Computed values

Task: estimate the DFT (PBEsol) result for chalcopyrite magnesium germanium phosphide (+1% isotropic strain within the (100) plane).
Answer: cell volume per atom 22.1 Å³ per atom

Task: estimate the r²SCAN+rVV10+SOC result for MgPb2Sn2S5 (Imm2).
Answer: cell volume per atom 23.8 Å³ per atom

Q: What does DFT (PBEsol) give for LuCuSn (P63mc)?
A: The ρph(300 K) in the ab plane is 12.88 μΩ·cm, the c-axis electron-phonon resistivity at room temperature is 38.95 μΩ·cm, the electron-phonon coupling constant λ is 0.084 and the mean free path le of conduction electrons at room temperature is 29.77 nm.

Task: estimate the SevenNet-l3i5 (machine-learned potential) result for Nb2WAl3 (R-3m).
Answer: bulk modulus K 171 GPa

Task: estimate the DFT (PBEsol) result for AuCuInGaTe4 (I-4).
Answer: shear modulus (VRH average) 20.57 GPa, aggregate Young's modulus Y (VRH) 54.64 GPa, elastic constant C11 70.67 GPa, elastic constant C12 45.14 GPa, elastic constant C13 44.12 GPa and elastic constant C33 68.76 GPa

Q: What does r²SCAN0 give for Al2NP (R3m) (external pressure of 10 GPa) (remark: doubtful)?
A: The calculated band gap is 1.22 eV.

Task: estimate the DFT (r2SCAN) result for CsSrH2F (P4/mmm) (+2% isotropic strain within the (001) plane).
Answer: lattice parameter a 4.943 angstrom, c 4.742 angstrom, ρ 3.461 g cm⁻³, average distance from each atom to its closest neighbor 2.622 angstrom, smallest first-neighbour distance of fluorine 2.371 angstrom and largest F–ligand distance in the first coordination shell 2.371 angstrom

Q: What does DFT (LDA) give for tricalcium tungstate (C2/m)?
A: The cell volume per atom is 12.6 Å³ per atom.
Measurements on Ca3WO6 (P21/c) find a volume of 12.91 Å³/atom (diffraction).